DFT results

Within revPBE, K2NaGaP2 [No. 72] (+1.5% uniaxial strain along [010]) is found to have a calculated band gap of 1.4 eV.
Within HSE06@PBE, alpha-caustic soda (+1.5% biaxial strain in the (001) plane) is found to have a calculated band gap of 4.7 eV.
Within DFT (PBEsol), MgHf2O5 [No. 63] (at 2.5 GPa) is found to have a calculated band gap of 4.9 eV.
A two-dimensional structure of CdZnF4 (+1.2% uniaxial strain along a shortest lattice vector) was studied in PBE+SOC, where its calculated band gap equals 4.0 eV.
LiOsGe2O6 [Fm-3m] (on the lattice of LiOsPb2O6) was studied in DFT (PBE), where its calculated band gap equals 0.0 eV.
SmMn2AlAs [No. 107] was studied in DFT (PBEsol), where its calculated band gap equals 0.0 eV.
Within TASK, InGaPSb [No. 25] (-2.4% biaxial strain in the (001) plane, other dimensions held) is found to have a calculated band gap of 0.5 eV.
Experimentally, unstrained YB2 (P6/mmm) has a band gap of 0 eV (metallic, no gap). AlB2-type yttrium diboride (-1% biaxial strain in the (0001) plane) was studied in r2SCAN meta-GGA, where its calculated band gap equals 0.0 eV.
Measurements on unstrained Ca2ZnN2 (crystalline Ca2ZnN2, I4/mmm) find a band gap of 1.6 eV (powder). Ca2ZnN2 [No. 139] (+2.4% biaxial strain in the (001) plane, other dimensions held) was studied in DFT (PBEsol), where its calculated band gap equals 0.8 eV.
Within rVV10, HfSnO4 [No. 164] (+1% biaxial strain in the (0001) plane) is found to have a calculated band gap of 1.9 eV.
Within GW (G0W0@PBEsol), Mg2AsBr [No. 160] (at 6 GPa) is found to have a calculated band gap of 1.0 eV.
antiperovskite Ca3SbN (+1% uniaxial strain along [110]) was studied in HSE06@PBE, where its calculated band gap equals 1.3 eV.
Within DFT-LDA, PtSn2 [P-3m1] is found to have a calculated band gap of 0.0 eV.
PaIr3 [No. 221] (-2.4% biaxial strain in the (001) plane) was studied in DFT (PBEsol), where its calculated band gap equals 0.0 eV.
Measurements on Si3N4 (Fd-3m) find a band gap of 4.85 eV (powder, soft X-ray emission and absorption). Within DFT-LDA, γ-trisilicon tetranitride is found to have a calculated band gap of 3.3 eV.
AlBNP [No. 156] (at 5 GPa) was studied in GW (G0W0@PBE), where its calculated band gap equals 2.1 eV.